modified Tersoff (force field) run on hexagonal diamond Si (space group P63/mmc), +1.5% shear strain between [1-100] and [11-20] (remark: without LO-TO splitting) finished: top optical phonon = 618 cm-1; vs experimental value: unstrained Si (4-layer polytype, P63/mmc): highest zone-centre phonon = 516 cm⁻¹ (powder, Raman at room temperature)
PBEsol run on tetragonal hafnium tin sulfide HfSnS₄ (space group I4̄) (remark: without LO-TO splitting) finished: top optical phonon = 377 cm-1
PET-OMAD-S (machine-learned potential) run on calcite-type gallium orthoborate (space group R3̄c) (remark: without LO-TO splitting) finished: top optical phonon = 1223 cm-1
PBEsol run on LaAg3B2 (space group P6/mmm) (remark: without LO-TO splitting) finished: top optical phonon = 445 cm-1
SevenNet-l3i5 (machine-learned potential) run on tetragonal niobium zirconium titanium nitride Nb₂ZrTiN₄ (space group P4mm) (remark: without LO-TO splitting) finished: top optical phonon = 622 cm-1
PET-OMAD-S (machine-learned potential) run on D022 titanium trialuminide (remark: without LO-TO splitting) finished: top optical phonon = 334 cm-1
PBEsol run on zincblende boron monophosphide (space group F4̄3m), under biaxial strain of -1.5% in the (111) plane (remark: without LO-TO splitting) finished: top optical phonon = 840 cm-1; vs experimental value: unstrained BP (zinc blende, F-43m): highest zone-centre phonon = 794 cm⁻¹ (300 K, Raman scattering)
PET-MAD-S 1.6 (machine-learned potential) run on tetragonal antimony thiophosphate (space group I4̄) (remark: without LO-TO splitting) finished: top optical phonon = 528 cm-1
PBEsol run on antiperovskite Sr₃PbO (remark: doubtful; without LO-TO splitting) finished: top optical phonon = 243 cm-1
r²SCAN run on B2 TiRu (space group Pm3̄m), external pressure of 9 GPa (remark: without LO-TO splitting) finished: top optical phonon = 249 cm-1
PBEsol run on hexagonal cadmium monosulfide (remark: without LO-TO splitting) finished: top optical phonon = 295 cm-1; vs experimental value: CdS (F-43m): highest zone-centre phonon = 246 cm⁻¹ (film, 4.1 nm, 100 K, in situ resonant Raman)
PBEsol run on ScB3N4 (space group P-43m) (remark: without LO-TO splitting) finished: top optical phonon = 1003 cm-1
PBEsol run on rock-salt YS (space group Fm-3m) (remark: without LO-TO splitting) finished: top optical phonon = 300 cm-1
PBEsol run on CdZnSe2 (space group P-4m2), at 6 GPa (remark: without LO-TO splitting) finished: top optical phonon = 242 cm-1
PBEsol run on LiISe3 (space group P63) (remark: without LO-TO splitting) finished: top optical phonon = 456 cm-1
PET-OMat-S (machine-learned potential) run on Ti2YN (space group P63/mmc) (remark: without LO-TO splitting) finished: top optical phonon = 520 cm-1
PBEsol run on NbMo2Pt (space group P42/mmc) (remark: without LO-TO splitting) finished: top optical phonon = 319 cm-1
PBEsol run on 8H-SiC (space group P63mc), started as P63mc (form 2) (remark: without LO-TO splitting) finished: top optical phonon = 941 cm-1; vs experimental value: SiC (3-layer polytype, F-43m): highest zone-centre phonon = 795 cm⁻¹ (Raman)
PBEsol run on cubic intermetallic LiCu₂Al (space group Fm3̄m) (remark: without LO-TO splitting) finished: top optical phonon = 438 cm-1
SevenNet-l3i5 (machine-learned potential) run on rhombohedral tungsten niobium carbide WNbC (space group R3m) (remark: without LO-TO splitting) finished: top optical phonon = 525 cm-1
MACE-MPA-0 (machine-learned potential) run on InB3N4 (space group P-43m) (remark: without LO-TO splitting) finished: top optical phonon = 1005 cm-1
SevenNet-0 (machine-learned potential) run on rhombohedral NaO₃Br (space group R3m) (remark: without LO-TO splitting) finished: top optical phonon = 782 cm-1
r²SCAN run on hcp Zn (space group P63/mmc), at 12 GPa (remark: without LO-TO splitting) finished: top optical phonon = 192 cm-1; vs experimental value: Zn (hcp, P63/mmc) at ambient pressure: highest zone-centre phonon = 152 cm⁻¹ (80 K, Γ3+ mode)
PBEsol run on B1 sodium fluoride, external pressure of 4.5 GPa (remark: without LO-TO splitting) finished: top optical phonon = 292 cm-1; vs experimental value: NaF (Fm-3m) at ambient pressure: highest zone-centre phonon = 250.5 cm⁻¹
r²SCAN run on CsCl-type CoGa, lattice fixed to that of CoAl (remark: without LO-TO splitting) finished: top optical phonon = 259 cm-1
PBEsol run on antifluorite dilithium selenide (remark: without LO-TO splitting) finished: top optical phonon = 353 cm-1
PBEsol run on trigonal yttrium aluminum silicide YAl₂Si₂ (space group P3̄m1) (remark: without LO-TO splitting) finished: top optical phonon = 382 cm-1
PBEsol run on CaCP2 (space group R-3m) (remark: without LO-TO splitting) finished: top optical phonon = 1286 cm-1
PBEsol run on WC-type tantalum(III) nitride, uniaxial strain ε = +1.5% along [11̄00] (remark: without LO-TO splitting) finished: top optical phonon = 548 cm-1
PBEsol run on AuAg2Sn (space group P-6m2) (remark: without LO-TO splitting) finished: top optical phonon = 160 cm-1
PBEsol run on tetragonal Cd₂SeTe (space group P4̄m2) (remark: without LO-TO splitting) finished: top optical phonon = 169 cm-1
r²SCAN run on rock-salt TaC (space group Fm-3m), -0.8% biaxial strain in the (001) plane (remark: without LO-TO splitting) finished: top optical phonon = 569 cm-1